{"compound": "tetragonal ordered Hf0.5Zr0.5Ga3", "space_group": "I4mm, no. 107", "method": "DFT (PBEsol)", "average DOS within approximately ±0.2 eV of the Fermi level [states/eV per atom]": 0.235}
{"compound": "trigonal TiMoAlC", "space_group": "P-3m1, no. 164", "system": "under 2 GPa pressure", "method": "DFT (PBE)", "average DOS within approximately ±0.2 eV of the Fermi level [states/eV per atom]": 0.304}
{"compound": "monoclinic Au3CuSn4", "space_group": "P2/m, no. 10", "system": "uniaxially strained by +3% along [001], zero transverse strain", "method": "DFT (PBEsol)", "average DOS within approximately ±0.2 eV of the Fermi level [states/eV per atom]": 0.343, "E_strain [meV atom⁻¹]": 5.884, "applied uniaxial stress (σ > 0 for tension) [GPa]": 3.061}
{"compound": "PtAg", "space_group": "P63/mmc", "system": "on the lattice of CoAg", "method": "DFT (PBE)", "remark": "doubtful", "average DOS within approximately ±0.2 eV of the Fermi level [states/eV per atom]": 0.337}
{"compound": "trigonal Sr2In2GaPb", "space_group": "P3m1, no. 156", "method": "DFT (PBE)", "average DOS within approximately ±0.2 eV of the Fermi level [states/eV per atom]": 0.532}
{"compound": "MoPtTe4", "space_group": "P2/m", "method": "rev-vdW-DF2", "average DOS within approximately ±0.2 eV of the Fermi level [states/eV per atom]": 0.674}
{"compound": "cubic FePtNi6", "space_group": "Fm-3m, no. 225", "system": "-2% (111) biaxial strain", "method": "DFT (PBE)", "average DOS within approximately ±0.2 eV of the Fermi level [states/eV per atom]": 1.152, "spin polarization around the Fermi energy [%]": -69.14, "highest spin moment of any atom [Bohr magnetons]": 3.044, "E_strain [meV atom⁻¹]": 13.12, "half-trace of the in-plane stress tensor (compression negative) [GPa]": -9.427}
{"compound": "tetragonal ordered Zr0.5Hf0.5Se2", "space_group": "P4/mmm, no. 123", "method": "DFT (PBE)", "remark": "doubtful", "average DOS within approximately ±0.2 eV of the Fermi level [states/eV per atom]": 0.330}
{"compound": "cubic Rb", "space_group": "Im-3m, no. 229", "method": "r2SCAN meta-GGA", "average DOS within approximately ±0.2 eV of the Fermi level [states/eV per atom]": 0.826, "average Fermi velocity [10⁵ m/s]": 8.177}
{"compound": "MnTe", "space_group": "Fm-3m", "system": "at 3 GPa", "method": "r2SCAN meta-GGA", "average DOS within approximately ±0.2 eV of the Fermi level [states/eV per atom]": 0.346, "average Fermi velocity [10⁵ m/s]": 6.011, "spin polarization around the Fermi energy [%]": 20.56, "highest spin moment of any atom [Bohr magnetons]": 4.434, "lab value": "MnTe (P63/mmc): ordered moment 4.62 μB (for Mn, at 2 K, by neutron diffraction, on a single crystal)"}
{"compound": "rhombohedral ordered Ga0.5Al0.5P0.5Sb0.5", "space_group": "R3m, no. 160", "system": "constrained to the GaAlAsSb lattice", "method": "PW91", "remark": "doubtful", "average DOS within approximately ±0.2 eV of the Fermi level [states/eV per atom]": 0.042}
{"compound": "rhombohedral Bi2MnFeO6", "space_group": "R3, no. 146", "system": "+3% (0001) biaxial strain", "method": "DFT (PBEsol)", "average DOS within approximately ±0.2 eV of the Fermi level [states/eV per atom]": 0.374, "spin polarization around the Fermi energy [%]": -92.09, "highest spin moment of any atom [Bohr magnetons]": 3.481, "half-trace of the in-plane stress tensor (compression negative) [GPa]": 7.269}
{"compound": "tetragonal YPbPS", "space_group": "P4/mmm, no. 123", "system": "-3% (001) biaxial strain", "method": "r²SCAN+rVV10", "remark": "doubtful", "average DOS within approximately ±0.2 eV of the Fermi level [states/eV per atom]": 0.039}
{"compound": "LaZnSbS", "space_group": "P4/nmm", "system": "-1.5% biaxial strain in the (100) plane", "method": "DFT (PBE)", "average DOS within approximately ±0.2 eV of the Fermi level [states/eV per atom]": 0.131, "E_strain [meV atom⁻¹]": 1.617, "half-trace of the in-plane stress tensor (compression negative) [GPa]": -0.636}
{"compound": "rhombohedral MoAg", "space_group": "R-3m, no. 166", "method": "r2SCAN meta-GGA", "average DOS within approximately ±0.2 eV of the Fermi level [states/eV per atom]": 0.720, "average Fermi velocity [10⁵ m/s]": 6.269}
{"compound": "tetragonal CoRuSi2", "space_group": "P4mm, no. 99", "method": "DFT (PBEsol)", "average DOS within approximately ±0.2 eV of the Fermi level [states/eV per atom]": 0.607, "average Fermi velocity [10⁵ m/s]": 2.738}
{"compound": "monoclinic Si5C3", "space_group": "Cm, no. 8", "system": "-2.4% equibiaxial strain in (001), other strain components zero", "method": "DFT (PBEsol)", "average DOS within approximately ±0.2 eV of the Fermi level [states/eV per atom]": 0.120, "E_strain [meV atom⁻¹]": 16.77, "half-trace of the in-plane stress tensor (compression negative) [GPa]": -9.145}
{"compound": "cubic PbRuO3", "space_group": "Pm-3m, no. 221", "method": "WC", "average DOS within approximately ±0.2 eV of the Fermi level [states/eV per atom]": 0.561, "spin polarization around the Fermi energy [%]": -4.33, "highest spin moment of any atom [Bohr magnetons]": 0.953}
{"compound": "tetragonal Fe6PtAu", "space_group": "P4/mmm, no. 123", "method": "vdW-DF-cx", "average DOS within approximately ±0.2 eV of the Fermi level [states/eV per atom]": 0.996, "spin polarization around the Fermi energy [%]": -62.68, "highest spin moment of any atom [Bohr magnetons]": 2.625}
{"compound": "TaMoS2Se2", "space_group": "P3m1", "system": "+2.25% shear strain between [1-100] and [11-20]", "method": "DFT-LDA", "average DOS within approximately ±0.2 eV of the Fermi level [states/eV per atom]": 0.441}
{"compound": "rhombohedral TaNb3CP3", "space_group": "R3m, no. 160", "method": "DFT-LDA", "average DOS within approximately ±0.2 eV of the Fermi level [states/eV per atom]": 0.552}
{"compound": "Hf5C2N3", "space_group": "R-3m", "system": "-4.5% biaxial strain in the (0001) plane, other dimensions held", "method": "DFT (PBE)", "average DOS within approximately ±0.2 eV of the Fermi level [states/eV per atom]": 0.218, "E_strain [meV atom⁻¹]": 106.3, "half-trace of the in-plane stress tensor (compression negative) [GPa]": -34.38}
{"compound": "orthorhombic AuSn2Sb2", "space_group": "C222, no. 21", "system": "[100] axis strained uniaxially by -1.5%", "method": "DFT (PBEsol)", "average DOS within approximately ±0.2 eV of the Fermi level [states/eV per atom]": 0.488, "E_strain [meV atom⁻¹]": 0.910, "applied uniaxial stress (σ > 0 for tension) [GPa]": -0.832}
{"compound": "W4VN5", "space_group": "I4/m", "system": "at 3 GPa", "method": "DFT (PBE)", "average DOS within approximately ±0.2 eV of the Fermi level [states/eV per atom]": 0.508, "spin polarization around the Fermi energy [%]": 55.41, "highest spin moment of any atom [Bohr magnetons]": 2.122}
{"compound": "rhombohedral ScNbSe3", "space_group": "R-3, no. 148", "method": "DFT (PBE)", "remark": "doubtful", "average DOS within approximately ±0.2 eV of the Fermi level [states/eV per atom]": 0.568}
{"compound": "hexagonal InFeO3", "space_group": "P63/mmc, no. 194", "method": "DFT (PBEsol)", "average DOS within approximately ±0.2 eV of the Fermi level [states/eV per atom]": 0.732, "spin polarization around the Fermi energy [%]": -79.08, "highest spin moment of any atom [Bohr magnetons]": 2.446}
{"compound": "cubic KLaNbRuO6", "space_group": "F-43m, no. 216", "system": "[111] axis strained uniaxially by +3%", "method": "r2SCAN meta-GGA", "average DOS within approximately ±0.2 eV of the Fermi level [states/eV per atom]": 0.263, "highest spin moment of any atom [Bohr magnetons]": 0.807}
{"compound": "Ti2Ni2GeSi3", "space_group": "Pm", "system": "+3% biaxial strain in the (001) plane, other dimensions held", "method": "DFT (PBEsol)", "average DOS within approximately ±0.2 eV of the Fermi level [states/eV per atom]": 0.671}
{"compound": "monoclinic NiMo3", "space_group": "P2/m, no. 10", "method": "SCAN", "average DOS within approximately ±0.2 eV of the Fermi level [states/eV per atom]": 0.830, "average Fermi velocity [10⁵ m/s]": 3.687}
{"compound": "tetragonal Bi2RuAlO6", "space_group": "P4/mmm, no. 123", "method": "BLYP", "average DOS within approximately ±0.2 eV of the Fermi level [states/eV per atom]": 0.327, "spin polarization around the Fermi energy [%]": -21.20, "highest spin moment of any atom [Bohr magnetons]": 0.582}
{"compound": "SnBi", "space_group": "R-3m", "method": "DFT (PBEsol)", "average DOS within approximately ±0.2 eV of the Fermi level [states/eV per atom]": 0.606, "average Fermi velocity [10⁵ m/s]": 11.47}
{"compound": "Au", "space_group": "C2/m", "method": "MS2", "average DOS within approximately ±0.2 eV of the Fermi level [states/eV per atom]": 0.284, "average Fermi velocity [10⁵ m/s]": 12.74}